Relaxed structures from a DFT study of interstitial Fe in Dy2O3 (Ia-3)

They can include metastable forms and reference structures, such as a clean host or a free molecule. Learned potentials proposed many of the starting structures, and made any amorphous part.

A periodic cell (Dy32FeO48, charge +5, net moment 3 μB), relaxed in HSE06:
81
Lattice="0 0 -10.5989 0 10.5989 0 10.5989 0 0" pbc="T T T"
Dy 2.654 2.98 -10.596
O 3.799 1.378 -9.56
O 6.758 3.956 -9.627
O 1.459 6.662 -9.512
O 4.164 9.065 -9.268
O 9.506 1.463 -9.226
O 1.044 3.772 -9.217
O 8.712 9.087 -9.209
O 6.62 1.116 -9.072
O 3.921 4.307 -9.129
O 6.678 7.167 -9.095
O 1.326 9.622 -9.127
O 9.085 6.681 -8.707
Dy 5.226 2.682 -8.292
Dy 0.258 7.977 -8.204
Dy 2.977 0.039 -7.97
Dy 7.678 5.024 -7.981
Dy 8.2 0.258 -7.912
Dy 2.302 5.243 -7.923
Fe 7.939 7.94 -7.946
Dy 5.021 7.904 -7.688
Dy 0.053 2.6 -7.6
O 6.793 9.2 -7.186
O 1.358 0.975 -6.763
O 9.258 4.166 -6.82
O 3.954 6.259 -6.765
O 9.2 8.714 -6.797
O 4.235 1.51 -6.675
O 6.372 3.82 -6.666
O 7.166 6.794 -6.683
O 1.115 6.816 -6.624
O 3.82 9.219 -6.38
O 9.119 1.327 -6.266
O 1.48 3.905 -6.332
Dy 2.625 2.303 -5.297
Dy 10.594 5.285 -5.293
Dy 0.039 0.043 -5.199
Dy 5.19 0.042 -5.246
Dy 7.963 2.978 -5.246
Dy 5.24 5.195 -5.246
Dy 2.682 7.596 -5.233
Dy 7.903 8.198 -5.027
O 6.754 1.359 -4.312
O 3.805 3.911 -4.264
O 9.066 6.62 -4.171
O 1.507 9.212 -4.244
O 6.258 9.123 -3.963
O 1.022 1.475 -3.916
O 9.554 3.802 -3.91
O 4.304 6.757 -3.928
O 3.909 1.024 -3.812
O 6.667 4.238 -3.779
O 1.375 6.326 -3.807
O 9.219 9.506 -3.826
Dy 5.291 2.629 -2.984
Dy 0.038 7.917 -2.981
Dy 7.595 0.055 -2.689
Dy 2.978 5.292 -2.66
Dy 8.282 5.227 -2.605
Dy 2.301 10.589 -2.633
Dy 10.586 2.654 -2.309
Dy 5.241 7.964 -2.312
O 9.21 1.044 -1.514
O 1.37 4.258 -1.481
O 6.659 6.375 -1.467
O 3.904 9.555 -1.486
O 6.324 1.48 -1.383
O 4.257 3.807 -1.377
O 0.974 9.124 -1.365
O 9.619 6.758 -1.331
O 6.812 9.261 -1.122
O 1.473 1.372 -1.029
O 9.123 3.923 -0.981
O 3.772 6.67 -1.05
Dy 7.974 7.683 -0.266
Dy 5.239 5.24 -0.094
Dy 2.596 8.285 -0.061
Dy 0.039 0.087 -0.047
Dy 7.915 2.305 -0.046
Dy 0.089 5.24 -0.047
Dy 5.283 10.596 0

A periodic cell (Dy32FeO48, charge +4, net moment 2 μB), relaxed in HSE06 with forces of up to 0.11 eV/Å left:
81
Lattice="0 0 -10.5989 0 10.5989 0 10.5989 0 0" pbc="T T T"
Dy 2.651 2.982 -10.594
O 3.798 1.376 -9.562
O 6.754 3.947 -9.619
O 1.462 6.667 -9.519
O 4.177 9.066 -9.267
O 8.8 9.118 -9.252
O 9.518 1.487 -9.231
O 1.042 3.78 -9.216
O 6.626 1.103 -9.079
O 3.919 4.305 -9.124
O 6.629 7.082 -9.112
O 1.342 9.625 -9.134
O 9.086 6.67 -8.7
Dy 5.233 2.674 -8.296
Dy 0.227 7.997 -8.209
Dy 2.986 0.029 -7.969
Dy 7.648 5.059 -7.967
Dy 8.229 0.223 -7.925
Dy 2.294 5.253 -7.923
Fe 7.939 7.94 -7.946
Dy 5.051 7.883 -7.685
Dy 0.046 2.609 -7.596
O 6.791 9.21 -7.196
O 1.36 0.978 -6.768
O 9.252 4.179 -6.813
O 3.937 6.257 -6.758
O 9.247 8.796 -6.782
O 4.237 1.502 -6.675
O 6.36 3.796 -6.66
O 1.102 6.815 -6.626
O 7.079 6.764 -6.641
O 3.818 9.214 -6.373
O 9.124 1.335 -6.273
O 1.481 3.906 -6.329
Dy 5.203 0.031 -5.257
Dy 2.628 2.301 -5.298
Dy 7.966 2.979 -5.252
Dy 5.263 5.216 -5.261
Dy 10.593 5.287 -5.29
Dy 0.024 0.02 -5.22
Dy 2.676 7.592 -5.239
Dy 7.922 8.203 -5.089
O 6.759 1.358 -4.309
O 3.813 3.914 -4.269
O 9.073 6.625 -4.179
O 1.502 9.21 -4.243
O 6.274 9.114 -3.975
O 1.017 1.469 -3.921
O 9.555 3.801 -3.906
O 4.301 6.76 -3.928
O 3.912 1.02 -3.817
O 6.673 4.24 -3.78
O 1.375 6.325 -3.799
O 9.222 9.512 -3.812
Dy 5.292 2.633 -2.988
Dy 0.027 7.917 -2.978
Dy 7.592 0.038 -2.689
Dy 2.985 5.292 -2.659
Dy 8.285 5.244 -2.603
Dy 2.294 10.59 -2.634
Dy 10.586 2.65 -2.304
Dy 5.251 7.964 -2.315
O 9.205 1.043 -1.514
O 1.367 4.263 -1.476
O 6.656 6.37 -1.482
O 3.904 9.556 -1.494
O 6.322 1.481 -1.387
O 4.262 3.814 -1.372
O 0.978 9.122 -1.365
O 9.604 6.766 -1.319
O 3.777 6.672 -1.05
O 6.804 9.256 -1.113
O 1.465 1.368 -1.024
O 9.119 3.924 -0.983
Dy 7.956 7.678 -0.204
Dy 5.256 5.264 -0.073
Dy 2.602 8.289 -0.055
Dy 0.014 0.066 -0.032
Dy 7.911 2.303 -0.041
Dy 0.076 5.252 -0.035
Dy 5.284 10.595 -0.003

A periodic cell (Dy32FeO48, charge +3, net moment 5 μB), relaxed in HSE06:
81
Lattice="0 0 -10.5989 0 10.5989 0 10.5989 0 0" pbc="T T T"
Dy 5.285 0.023 -10.573
Dy 0.018 0.056 -10.582
Dy 7.927 2.321 -10.588
Dy 2.681 2.994 -10.587
Dy 5.325 5.291 -10.573
Dy 10.589 5.258 -10.582
Dy 7.907 7.6 -10.575
Dy 2.701 8.313 -10.576
O 1.488 6.678 -9.564
O 9.121 9.234 -9.564
O 3.789 1.378 -9.516
O 6.82 3.936 -9.516
O 9.553 1.509 -9.236
O 1.055 3.805 -9.236
O 6.353 6.795 -9.19
O 4.254 9.118 -9.19
O 6.674 1.046 -9.083
O 3.934 4.269 -9.084
O 9.227 6.338 -9.121
O 1.381 9.575 -9.121
Dy 0.004 7.956 -8.472
Dy 5.304 2.657 -8.277
Dy 8.264 0.021 -7.993
Dy 2.343 5.292 -7.993
Dy 2.97 0.009 -7.912
Dy 7.638 5.305 -7.912
Dy 0.005 2.656 -7.647
Dy 5.303 7.957 -7.614
O 3.905 6.359 -6.779
O 6.702 9.554 -6.779
O 1.321 1.055 -6.744
O 4.252 1.511 -6.659
O 6.356 3.802 -6.659
O 9.287 4.258 -6.745
O 0.993 6.88 -6.62
O 9.613 9.031 -6.62
O 9.036 1.383 -6.388
O 1.572 3.929 -6.389
O 6.773 6.667 -6.289
O 3.835 9.245 -6.289
Fe 0.004 7.955 -5.495
Dy 5.31 0.066 -5.29
Dy 2.691 2.311 -5.298
Dy 7.918 3.001 -5.298
Dy 5.297 5.248 -5.291
Dy 10.482 0.255 -5.204
Dy 0.126 5.058 -5.206
Dy 2.872 7.585 -5.243
Dy 7.735 8.327 -5.243
O 9.374 6.83 -4.551
O 1.231 9.08 -4.556
O 6.825 1.38 -4.225
O 3.782 3.934 -4.225
O 1.061 1.525 -3.89
O 9.548 3.788 -3.891
O 4.338 6.773 -3.878
O 6.271 9.14 -3.877
O 3.928 1.049 -3.79
O 6.68 4.266 -3.791
O 1.395 6.416 -3.776
O 9.212 9.496 -3.775
Dy 5.305 2.657 -2.96
Dy 0.004 7.956 -2.76
Dy 7.596 0.009 -2.597
Dy 2.335 0.052 -2.609
Dy 3.012 5.306 -2.597
Dy 8.274 5.264 -2.612
Dy 0.003 2.657 -2.253
Dy 5.303 7.956 -2.241
O 9.243 1.046 -1.492
O 1.364 4.268 -1.492
O 6.69 6.335 -1.485
O 3.918 9.579 -1.484
O 9.508 6.762 -1.379
O 1.101 9.152 -1.38
O 6.338 1.504 -1.347
O 4.27 3.81 -1.348
O 1.542 1.377 -1.057
O 9.066 3.938 -1.058
O 3.819 6.681 -1.001
O 6.789 9.232 -1.002

A periodic cell (Dy32FeO48, charge +1, net moment 3 μB), relaxed in HSE06 with forces of up to 0.14 eV/Å left:
81
Lattice="0 0 -10.5989 0 10.5989 0 10.5989 0 0" pbc="T T T"
Dy 0.009 5.299 -10.58
Dy 5.299 10.597 -10.597
O 3.803 1.377 -9.563
O 6.774 3.923 -9.587
O 1.519 6.667 -9.544
O 9.039 9.216 -9.472
O 9.545 1.519 -9.23
O 1.049 3.799 -9.219
O 6.422 6.854 -9.218
O 4.231 9.095 -9.239
O 6.659 1.067 -9.097
O 3.931 4.275 -9.111
O 1.374 9.585 -9.123
O 9.216 6.424 -9.039
Dy 5.275 2.657 -8.297
Dy 0.105 7.966 -8.278
Dy 2.985 0.019 -7.96
Dy 7.619 5.193 -7.967
Dy 8.278 0.104 -7.93
Dy 2.314 5.278 -7.937
Fe 7.949 7.948 -7.949
Dy 0.024 2.64 -7.6
Dy 5.194 7.93 -7.619
O 6.681 9.472 -6.858
O 1.368 1.022 -6.786
O 9.238 4.23 -6.8
O 3.924 6.31 -6.774
O 4.249 1.498 -6.678
O 6.352 3.778 -6.667
O 1.068 6.801 -6.658
O 9.475 9.042 -6.679
O 6.858 6.68 -6.425
O 3.779 9.229 -6.352
O 9.123 1.374 -6.311
O 1.495 3.92 -6.334
Dy 2.647 2.301 -5.295
Dy 7.96 2.985 -5.278
Dy 5.317 5.289 -5.299
Dy 10.598 5.299 -5.299
Dy 2.658 7.599 -5.274
Dy -0.001 10.58 -5.289
Dy 5.289 10.597 -5.317
Dy 7.931 8.277 -5.194
O 6.786 1.366 -4.277
O 3.818 3.929 -4.268
O 9.097 6.659 -4.23
O 1.5 9.218 -4.249
O 1.033 1.482 -3.928
O 9.563 3.803 -3.921
O 4.277 6.785 -3.931
O 6.312 9.123 -3.924
O 3.93 1.03 -3.817
O 6.678 4.249 -3.799
O 1.378 6.334 -3.803
O 9.23 9.544 -3.779
Dy 5.296 2.647 -2.996
Dy 0.02 7.937 -2.984
Dy 7.6 0.023 -2.658
Dy 2.997 5.295 -2.651
Dy 2.302 0.003 -2.647
Dy 8.297 5.274 -2.641
Dy 0.002 2.65 -2.302
Dy 5.279 7.959 -2.314
O 9.219 1.048 -1.499
O 1.368 4.267 -1.481
O 6.667 6.352 -1.519
O 3.921 9.562 -1.495
O 6.334 1.494 -1.377
O 4.266 3.815 -1.37
O 9.585 6.773 -1.374
O 1.021 9.11 -1.367
O 6.8 9.238 -1.068
O 1.481 1.368 -1.03
O 9.111 3.931 -1.021
O 3.799 6.678 -1.049
Dy 7.966 7.619 -0.105
Dy 10.58 0.008 0.001
Dy 7.937 2.313 -0.02
Dy 2.651 2.996 -0.003
Dy 5.299 5.316 -0.009
Dy 2.64 8.297 -0.025

A periodic cell (Dy32FeO48, net moment 2 μB), relaxed in HSE06 with forces of up to 0.11 eV/Å left:
81
Lattice="0 0 -10.5989 0 10.5989 0 10.5989 0 0" pbc="T T T"
Dy 2.642 2.963 -10.593
Dy 5.298 5.273 -10.588
Dy 10.59 5.271 -10.588
Dy 5.306 10.553 -10.578
Dy 10.589 10.564 -10.584
O 3.799 1.345 -9.55
O 6.784 3.888 -9.565
O 1.504 6.627 -9.544
O 9.115 9.177 -9.508
O 9.549 1.479 -9.231
O 1.038 3.767 -9.218
O 6.382 6.745 -9.199
O 4.219 9.072 -9.233
O 6.652 1.043 -9.097
O 3.924 4.228 -9.099
O 9.203 6.354 -9.115
O 1.376 9.54 -9.101
Dy 5.284 2.626 -8.283
Dy 0.053 7.903 -8.259
Dy 8.264 0.027 -7.956
Dy 7.624 5.209 -7.922
Dy 2.312 5.252 -7.936
Fe 7.954 7.914 -7.944
Dy 2.98 10.579 -7.946
Dy 0.005 2.607 -7.598
Dy 5.236 7.931 -7.622
O 1.366 1.005 -6.784
O 9.237 4.19 -6.786
O 3.914 6.294 -6.782
O 6.683 9.483 -6.771
O 4.25 1.468 -6.663
O 6.339 3.755 -6.652
O 1.071 6.761 -6.651
O 9.506 9.091 -6.684
O 6.766 6.657 -6.371
O 9.103 1.348 -6.318
O 1.488 3.892 -6.331
O 3.783 9.205 -6.337
Dy 2.644 2.273 -5.29
Dy 7.949 2.954 -5.28
Dy 5.297 5.268 -5.298
Dy 10.576 5.283 -5.306
Dy 2.653 7.573 -5.282
Dy 5.297 10.56 -5.296
Dy 10.588 10.561 -5.295
Dy 7.958 8.236 -5.235
O 6.787 1.339 -4.254
O 3.798 3.896 -4.249
O 9.098 6.626 -4.216
O 1.496 9.194 -4.247
O 1.034 1.461 -3.921
O 9.552 3.77 -3.915
O 4.256 6.759 -3.921
O 6.321 9.076 -3.912
O 3.923 1.006 -3.797
O 6.665 4.221 -3.789
O 1.37 6.308 -3.797
O 9.234 9.521 -3.781
Dy 5.291 2.616 -2.985
Dy 0.007 7.91 -2.979
Dy 7.602 10.575 -2.651
Dy 2.986 5.266 -2.639
Dy 8.286 5.258 -2.635
Dy 2.3 10.569 -2.642
Dy 10.596 2.617 -2.296
Dy 5.281 7.92 -2.306
O 9.222 1.011 -1.495
O 1.365 4.228 -1.487
O 6.654 6.312 -1.502
O 3.917 9.525 -1.487
O 6.335 1.463 -1.367
O 4.254 3.773 -1.362
O 9.566 6.756 -1.373
O 1.032 9.072 -1.363
O 6.788 9.209 -1.068
O 1.49 1.337 -1.032
O 9.099 3.896 -1.032
O 3.792 6.64 -1.036
Dy 7.93 7.598 -0.052
Dy 7.94 2.281 -0.004
Dy 2.636 8.259 -0.002

A periodic cell (Dy32FeO48, charge -1, net moment 1 μB), relaxed in HSE06 with forces of up to 0.13 eV/Å left:
81
Lattice="0 0 -10.5989 0 10.5989 0 10.5989 0 0" pbc="T T T"
Dy 2.617 2.961 -10.57
O 3.869 1.39 -9.61
O 6.81 3.942 -9.576
O 1.533 6.667 -9.588
O 9.125 9.252 -9.561
O 1.035 3.889 -9.252
O 6.347 6.819 -9.252
O 1.374 9.45 -9.261
O 9.513 1.495 -9.217
O 4.265 9.114 -9.25
O 6.659 1.062 -9.134
O 3.937 4.262 -9.113
O 9.228 6.34 -9.126
Dy 5.306 2.661 -8.318
Dy 0.042 7.927 -8.278
Dy 3.009 0.018 -7.972
Dy 8.232 0.01 -7.966
Fe 0.43 0.055 -8.007
Dy 2.328 5.321 -7.971
Dy 7.608 5.32 -7.969
Dy 0.04 2.73 -7.652
Dy 5.3 7.972 -7.622
O 9.223 4.301 -6.807
O 3.938 6.369 -6.824
O 6.647 9.569 -6.804
O 1.371 1.197 -6.691
O 4.261 1.522 -6.692
O 6.349 3.813 -6.686
O 1.038 6.752 -6.685
O 9.478 9.105 -6.708
O 9.121 1.378 -6.381
O 6.801 6.688 -6.362
O 1.531 3.977 -6.349
O 3.861 9.244 -6.33
Dy 2.622 7.666 -5.365
Dy 5.308 0.023 -5.312
Dy 2.664 2.348 -5.297
Dy 7.972 2.996 -5.334
Dy 0.01 5.311 -5.306
Dy 5.303 5.328 -5.316
Dy 7.948 8.305 -5.313
Dy 0.055 10.562 -5.301
O 6.823 1.393 -4.271
O 3.825 3.963 -4.259
O 9.1 6.68 -4.272
O 1.525 9.229 -4.218
O 9.557 3.807 -3.952
O 4.259 6.832 -3.961
O 1.076 1.514 -3.93
O 6.352 9.127 -3.939
O 3.96 1.079 -3.812
O 6.684 4.281 -3.821
O 1.378 6.356 -3.816
O 9.236 9.543 -3.804
Dy 5.319 2.678 -3
Dy 0.014 7.96 -2.999
Dy 2.345 0.016 -2.677
Dy 7.63 0.018 -2.672
Dy 3 5.315 -2.667
Dy 8.302 5.314 -2.667
Dy 0.018 2.673 -2.348
Dy 5.319 7.954 -2.337
O 9.237 1.093 -1.539
O 1.378 4.275 -1.522
O 6.685 6.35 -1.516
O 3.963 9.557 -1.531
O 6.364 1.514 -1.395
O 4.257 3.799 -1.376
O 9.556 6.827 -1.389
O 1.083 9.11 -1.423
O 1.528 1.401 -1.133
O 9.106 3.95 -1.061
O 3.827 6.669 -1.078
O 6.828 9.241 -1.07
Dy 0.054 0.054 -0.072
Dy 5.314 0.013 -0.031
Dy 7.964 2.318 -0.016
Dy 0.014 5.331 -0.033
Dy 5.304 5.299 -0.023
Dy 7.973 7.635 -0.006
Dy 2.669 8.289 -0.046

A periodic cell (Dy32FeO48, charge -2), relaxed in HSE06 with forces of up to 0.11 eV/Å left:
81
Lattice="0 0 -10.5989 0 10.5989 0 10.5989 0 0" pbc="T T T"
Dy 2.621 2.951 -10.566
O 9.059 9.223 -9.655
O 3.914 1.4 -9.641
O 6.796 3.953 -9.579
O 1.526 6.655 -9.593
O 9.498 1.606 -9.28
O 4.275 9.082 -9.261
O 1.365 9.429 -9.313
O 1.044 3.865 -9.239
O 6.338 6.802 -9.25
O 6.712 1.046 -9.122
O 3.939 4.254 -9.105
O 9.223 6.338 -9.13
Dy 5.333 2.644 -8.323
Dy 0.03 7.99 -8.28
Fe 0.789 0.04 -7.988
Dy 3.109 0.007 -7.969
Dy 8.422 0.013 -7.968
Dy 2.321 5.32 -7.969
Dy 7.611 5.322 -7.97
Dy 0.01 2.676 -7.647
Dy 5.335 7.986 -7.618
O 9.214 4.304 -6.801
O 3.94 6.378 -6.833
O 6.702 9.587 -6.816
O 4.265 1.548 -6.682
O 6.338 3.827 -6.69
O 1.043 6.772 -6.698
O 9.462 9.005 -6.652
O 1.345 1.234 -6.648
O 6.789 6.677 -6.357
O 9.054 1.409 -6.292
O 1.523 3.99 -6.341
O 3.917 9.23 -6.3
Dy 2.622 7.681 -5.374
Dy 0.028 10.567 -5.367
Dy 5.345 0.05 -5.331
Dy 2.642 2.35 -5.286
Dy 7.957 3.026 -5.317
Dy 0.004 5.322 -5.323
Dy 5.28 5.324 -5.322
Dy 7.924 8.289 -5.293
O 3.813 3.964 -4.25
O 9.092 6.67 -4.267
O 6.809 1.417 -4.241
O 1.509 9.237 -4.241
O 4.239 6.829 -3.968
O 1.062 1.508 -3.912
O 9.559 3.825 -3.941
O 6.324 9.144 -3.943
O 3.951 1.073 -3.817
O 6.656 4.29 -3.81
O 1.372 6.366 -3.826
O 9.214 9.54 -3.804
Dy 5.298 2.669 -2.991
Dy 0.003 7.971 -3.009
Dy 2.324 0.018 -2.675
Dy 7.624 0.016 -2.672
Dy 2.979 5.315 -2.67
Dy 8.293 5.314 -2.668
Dy 0.009 2.662 -2.337
Dy 5.302 7.961 -2.347
O 9.214 1.097 -1.542
O 1.373 4.268 -1.513
O 6.659 6.34 -1.528
O 3.955 9.562 -1.525
O 6.334 1.494 -1.394
O 4.237 3.802 -1.371
O 9.559 6.808 -1.399
O 1.067 9.115 -1.44
O 1.51 1.394 -1.104
O 9.099 3.96 -1.066
O 3.816 6.666 -1.091
O 6.812 9.216 -1.1
Dy 2.648 8.285 -0.06
Dy 0.018 0.047 -0.002
Dy 7.938 2.336 -0.038
Dy 0.008 5.32 -0.014
Dy 5.282 5.304 -0.019
Dy 7.959 7.605 -0.021
Dy 5.349 10.587 -0.009

A periodic cell (Dy32FeO48, charge +2), relaxed in HSE06 with forces of up to 0.13 eV/Å left:
81
Lattice="0 0 -10.5989 0 10.5989 0 10.5989 0 0" pbc="T T T"
Dy 0.02 5.291 -10.577
O 3.801 1.384 -9.564
O 6.769 3.945 -9.597
O 1.504 6.668 -9.533
O 8.934 9.164 -9.352
O 4.211 9.093 -9.255
O 9.534 1.503 -9.228
O 1.052 3.796 -9.214
O 6.545 6.962 -9.164
O 6.642 1.086 -9.094
O 3.931 4.293 -9.118
O 1.353 9.595 -9.127
O 9.166 6.543 -8.933
Dy 5.268 2.67 -8.297
Dy 0.135 7.969 -8.239
Dy 2.983 0.021 -7.969
Dy 7.657 5.162 -7.97
Dy 8.241 0.135 -7.927
Dy 2.314 5.276 -7.928
Fe 7.949 7.948 -7.948
Dy 5.164 7.927 -7.657
Dy 0.031 2.627 -7.601
O 6.732 9.352 -6.963
O 1.367 1.004 -6.779
O 9.255 4.211 -6.803
O 3.945 6.301 -6.77
O 4.246 1.501 -6.684
O 6.362 3.794 -6.668
O 9.354 8.934 -6.732
O 1.088 6.803 -6.642
O 6.962 6.73 -6.543
O 3.794 9.228 -6.364
O 9.129 1.352 -6.3
O 1.498 3.913 -6.333
Dy 5.277 0.006 -5.32
Dy 2.644 2.298 -5.298
Dy 7.968 2.983 -5.28
Dy 0.002 5.297 -5.297
Dy 5.32 5.277 -5.293
Dy 2.671 7.599 -5.266
Dy 0.006 10.575 -5.277
Dy 7.928 8.24 -5.163
O 6.781 1.367 -4.294
O 3.834 3.933 -4.282
O 9.093 6.641 -4.211
O 1.503 9.213 -4.246
O 1.016 1.463 -3.933
O 9.564 3.799 -3.914
O 4.294 6.78 -3.931
O 6.302 9.127 -3.946
O 3.934 1.015 -3.834
O 6.684 4.246 -3.796
O 1.384 6.333 -3.801
O 9.228 9.533 -3.794
Dy 5.299 2.642 -2.999
Dy 0.02 7.928 -2.985
Dy 7.599 0.03 -2.67
Dy 3 5.299 -2.656
Dy 8.297 5.267 -2.627
Dy 2.3 10.597 -2.643
Dy 0 2.655 -2.298
Dy 5.278 7.969 -2.314
O 9.213 1.051 -1.502
O 1.365 4.282 -1.464
O 6.669 6.364 -1.504
O 3.914 9.563 -1.498
O 6.334 1.498 -1.383
O 4.282 3.834 -1.364
O 9.596 6.769 -1.353
O 1.003 9.116 -1.367
O 3.796 6.683 -1.052
O 6.804 9.254 -1.087
O 1.464 1.364 -1.017
O 9.117 3.93 -1.005
Dy 7.97 7.655 -0.134
Dy 5.297 0.001 -0.002
Dy 10.578 0.021 -0.005
Dy 7.929 2.314 -0.019
Dy 2.654 2.998 0.001
Dy 5.293 5.32 -0.022
Dy 2.627 8.297 -0.032

A periodic cell (Dy32FeO48, charge +2, net moment 4 μB), relaxed in HSE06:
81
Lattice="0 0 -10.5989 0 10.5989 0 10.5989 0 0" pbc="T T T"
Dy 0.018 5.291 -10.575
Dy 5.301 10.59 -10.596
O 3.803 1.375 -9.567
O 6.761 3.927 -9.605
O 1.51 6.672 -9.536
O 8.957 9.205 -9.401
O 9.536 1.523 -9.227
O 1.053 3.801 -9.211
O 6.474 6.906 -9.205
O 4.215 9.085 -9.244
O 6.652 1.085 -9.094
O 3.931 4.288 -9.114
O 1.361 9.597 -9.128
O 9.188 6.482 -8.958
Dy 5.257 2.659 -8.302
Dy 0.153 7.977 -8.257
Dy 2.982 0.022 -7.964
Dy 7.631 5.111 -7.977
Dy 8.266 0.186 -7.919
Dy 2.317 5.276 -7.933
Fe 7.949 7.948 -7.949
Dy 0.041 2.638 -7.594
Dy 5.146 7.919 -7.64
O 6.709 9.413 -6.939
O 1.368 1.009 -6.782
O 9.245 4.213 -6.803
O 3.938 6.3 -6.769
O 4.246 1.497 -6.686
O 6.361 3.774 -6.669
O 1.083 6.811 -6.653
O 9.424 8.99 -6.692
O 6.94 6.691 -6.496
O 3.788 9.223 -6.361
O 9.136 1.37 -6.292
O 1.496 3.922 -6.331
Dy 5.282 0.006 -5.322
Dy 2.649 2.298 -5.298
Dy 7.969 2.982 -5.265
Dy 5.322 5.277 -5.291
Dy 10.597 5.305 -5.3
Dy 2.667 7.598 -5.263
Dy 0.012 10.579 -5.275
Dy 7.935 8.266 -5.147
O 6.787 1.361 -4.29
O 3.829 3.928 -4.277
O 9.096 6.658 -4.213
O 1.505 9.214 -4.243
O 1.028 1.479 -3.928
O 9.569 3.81 -3.917
O 4.291 6.778 -3.936
O 6.304 9.122 -3.943
O 3.933 1.021 -3.827
O 6.687 4.247 -3.796
O 1.38 6.331 -3.804
O 9.231 9.536 -3.781
Dy 5.299 2.643 -3.001
Dy 0.029 7.933 -2.977
Dy 7.598 0.028 -2.665
Dy 2.999 5.294 -2.655
Dy 2.299 0.003 -2.643
Dy 8.3 5.269 -2.634
Dy -0.001 2.654 -2.297
Dy 5.269 7.963 -2.32
O 9.211 1.051 -1.503
O 1.365 4.276 -1.471
O 6.667 6.36 -1.518
O 3.918 9.565 -1.494
O 6.328 1.487 -1.382
O 4.271 3.819 -1.371
O 9.593 6.774 -1.355
O 1.007 9.117 -1.362
O 3.793 6.682 -1.055
O 6.801 9.238 -1.085
O 1.47 1.369 -1.02
O 9.111 3.936 -1.008
Dy 7.962 7.63 -0.151
Dy 10.576 0.019 -0.007
Dy 7.928 2.314 -0.034
Dy 2.65 3 0
Dy 5.286 5.317 -0.022
Dy 2.631 8.298 -0.036

A periodic cell (Dy32FeO48, charge +2, net moment 2 μB), relaxed in HSE06 with forces of up to 0.11 eV/Å left:
81
Lattice="0 0 -10.5989 0 10.5989 0 10.5989 0 0" pbc="T T T"
Dy 0.031 5.291 -10.588
O 3.807 1.369 -9.572
O 6.761 3.897 -9.625
O 1.496 6.673 -9.53
O 6.388 6.811 -9.279
O 4.221 9.085 -9.259
O 8.894 9.133 -9.311
O 9.555 1.491 -9.232
O 1.048 3.805 -9.218
O 6.663 1.066 -9.086
O 3.927 4.27 -9.129
O 1.357 9.592 -9.133
O 9.128 6.556 -8.917
Dy 5.269 2.652 -8.312
Dy 0.148 7.99 -8.228
Dy 2.995 0.01 -7.972
Dy 7.629 5.125 -8.011
Fe 7.958 7.94 -7.956
Dy 8.286 0.157 -7.9
Dy 2.325 5.272 -7.94
Dy 5.171 7.891 -7.685
Dy 0.05 2.63 -7.599
O 6.789 9.325 -6.995
O 1.391 1.011 -6.783
O 9.254 4.217 -6.825
O 3.961 6.29 -6.779
O 4.27 1.478 -6.693
O 6.362 3.791 -6.679
O 1.097 6.796 -6.653
O 7.022 6.748 -6.6
O 9.53 9.07 -6.634
O 3.822 9.208 -6.381
O 9.156 1.385 -6.287
O 1.512 3.914 -6.34
Dy 2.666 2.293 -5.309
Dy 7.978 2.99 -5.284
Dy 0.01 5.291 -5.309
Dy 5.324 5.266 -5.291
Dy 2.679 7.597 -5.275
Dy 0.03 10.589 -5.268
Dy 5.289 10.591 -5.324
Dy 7.989 8.275 -5.172
O 6.803 1.35 -4.311
O 3.853 3.927 -4.303
O 9.104 6.647 -4.226
O 1.531 9.213 -4.236
O 6.332 9.105 -3.965
O 1.073 1.5 -3.912
O 9.575 3.8 -3.922
O 4.297 6.774 -3.946
O 3.958 0.999 -3.842
O 6.695 4.242 -3.804
O 1.388 6.326 -3.813
O 9.254 9.536 -3.764
Dy 5.311 2.63 -3.013
Dy 0.039 7.925 -2.979
Dy 7.609 0.018 -2.674
Dy 3.001 5.28 -2.669
Dy 2.316 0.002 -2.643
Dy 8.309 5.264 -2.639
Dy 0.007 2.652 -2.302
Dy 5.279 7.956 -2.333
O 9.223 1.041 -1.51
O 1.359 4.283 -1.471
O 6.664 6.345 -1.549
O 3.929 9.556 -1.5
O 6.342 1.482 -1.392
O 4.246 3.782 -1.401
O 1.021 9.107 -1.366
O 9.585 6.777 -1.348
O 3.787 6.668 -1.078
O 6.813 9.235 -1.088
O 1.465 1.355 -1.01
O 9.114 3.932 -1.002
Dy 7.928 7.607 -0.141
Dy 10.592 0.015 -0.022
Dy 7.939 2.291 -0.029
Dy 2.652 2.99 -0.004
Dy 5.287 5.293 -0.044
Dy 2.639 8.282 -0.038
Dy 5.309 10.589 -0.003
